Simulation summary

At the r2SCAN+U level, Mg7 Mo8 O32 (space group C2) shows a density of 3.73 g/cm³ and an energy above competing phases of 47 meV/atom.
According to r2SCAN, the barium calcium magnesium nitride BaCa2Mg6N6 (space group P-31m) has a density of 3.51 g/cm³ and a cohesive energy of 3.87 eV/atom.
According to r2SCAN, pyrochlore Eu2Pt2O7 has a net moment of 1.09 μB/atom.
At the r2SCAN level, a (010)-oriented surface of magnesium platinum boride Mg3Pt5B (space group Pmc2_1) shows a surface energy of 1.55 J/m2.
At the r2SCAN+rVV10 level, the Li-Ru-Ga-Al compound Li2Ru4Ga2Al3 (space group I4/mmm) shows a density of 6.96 g/cm³, an energy above competing phases of 25 meV/atom, a cohesive energy of 4.81 eV/atom and a states at Fermi level of 0.59 per eV per atom.
At the r2SCAN level, Ce1 K2 O10 Y2 Zr2 (space group I4/mmm) shows a shear modulus of 50 GPa and a Young's modulus of 130 GPa.
According to HSE06, Cl1 F3 Ge2 (space group P2_13) has a computed least direct gap of 5.03 eV and a computed band gap with spin-orbit coupling of 4.92 eV.
According to r2SCAN, the (100) surface of NiRuSb6 (space group Pn-3) (no spin) has a surface energy of 0.81 J/m2.
At the r2SCAN level, the barium lead zinc oxide Ba2Pb2ZnO7 (space group P-42_1m) shows an energy of formation of -1.74 eV/atom.
At the r2SCAN level, the rhodium platinum germanide RhPt6Ge (space group I4mm) shows a density of 18.19 g/cm³, an energy above competing phases of 69 meV/atom, a cohesive energy of 5.55 eV/atom and a states at Fermi level of 0.88 per eV per atom.
At the r2SCAN+rVV10 level, As7 Cd4 Ge1 Sb1 Si3 (space group P1) shows a bulk modulus of 66 GPa.
According to r2SCAN, the radium magnesium arsenide RaMg2As2 (space group P-3m1) has a shear modulus of 35 GPa and a Young's modulus of 84 GPa.
At the HSE06, as a correction to r2SCAN level, the (210) surface of La2WO6 (space group P212121) (against: InP) shows an ionisation energy by HSE06 of 7.13 eV and an electron affinity by HSE06 of 2.36 eV.
At the r2SCAN level, the titanium osmium oxide Ti5Os2O2 (space group P4/mmm) shows an energy of formation of -1.61 eV/atom.
At the r2SCAN level, β-Nb2C (space group P-31m) shows a shear modulus of 125 GPa and a Young's modulus of 322 GPa.
According to the study of adsorption in HSE06+D4 (starting from r2SCAN's structures), a (11-1)-oriented surface of silver gold selenide AgAuSe (space group C2/m) has an adsorption energy of O by HSE06+D4 of 2.51 eV, an adsorption energy of S by HSE06+D4 of 0.51 eV and an adsorption energy of O less that of S by HSE06+D4 of 2.00 eV.
According to r2SCAN, L10 PtHg has a density of 18.67 g/cm³, a cohesive energy of 3.08 eV/atom and a states at Fermi level of 0.243 per eV per atom.
According to r2SCAN, Mg3CdO4 (space group I4/mmm) has an energy of formation of -2.46 eV/atom.
At the RPBE level, a (111)-oriented surface of nickel nitride Ni4N (space group Pm-3m) shows a work function of 5.26 eV.
At the r2SCAN level, a (001)-oriented surface of Pd-Au compound PdAu (space group I4_1/amd) shows a work function of 5.30 eV.
According to r2SCAN+rVV10, a (112)-oriented surface of actinium magnesium titanium sulfide Ac2MgTiS6 (space group P2_1/c) has a surface energy of 0.79 J/m2.
According to r2SCAN+rVV10, the cesium silver neodymium chloride Cs2AgNdCl6 (space group Fm-3m) has an energy of formation of -2.20 eV/atom.
At the r2SCAN level, Zr3Al6Ge (space group Cmmm) shows a density of 4.67 g/cm³, an energy above competing phases of 152 meV/atom, a cohesive energy of 4.69 eV/atom and a states at Fermi level of 0.47 per eV per atom.
At the band alignment in G0W0 (on r2SCAN's bands) level, the (001) surface of KNaAl2Te2S2 (space group P-1) shows an ionisation energy by G0W0 of 6.50 eV, an electron affinity by G0W0 of 2.37 eV, a margin for making hydrogen at pH 7 by G0W0 of 1.66 eV, a margin for making oxygen at pH 7 by G0W0 of 1.25 eV and a limiting margin for splitting neutral water by G0W0 at the most stable face of 1.25 eV.
According to G0W0 from r2SCAN, La3BiO6 (space group R-3) has a computed band gap by G0W0 of 4.45 eV.
According to r2SCAN, Ti2AsTe (space group P-6m2) has a shear modulus of 53 GPa and a Young's modulus of 131 GPa.
At the r2SCAN level, KHf20Ta6C24Se4 (space group P2/m) shows a volume of 13.7 Å³/atom.
When VCoB3 (Cmcm) is measured, the volume is 7.95 Å³/atom (diffraction). At the r2SCAN level, VCoB3 (space group Cmcm) shows a volume of 7.7 Å³/atom.
At the r2SCAN level, a C1 La1 N2 Zr2(0001) slab (space group P-3m1) shows a work function of 2.86 eV.
At the r2SCAN level, the magnesium indium telluride MgIn3Te4 (space group Pm-3m) shows a volume of 29.4 Å³/atom.
At the r2SCAN level, the Sc-W-Mo compound ScW2Mo (space group P4/nmm) shows a density of 11.95 g/cm³, an energy above competing phases of 76 meV/atom, a cohesive energy of 6.33 eV/atom and a states at Fermi level of 0.55 per eV per atom.
In experiments on Al2SiO5 (Pnma), the formation enthalpy is -2587.8 kJ/mol, or -3.3526 eV/atom (sillimanite, 298 K). According to HSE06, sillimanite (Al2SiO5) has an energy of formation of -3.06 eV/atom.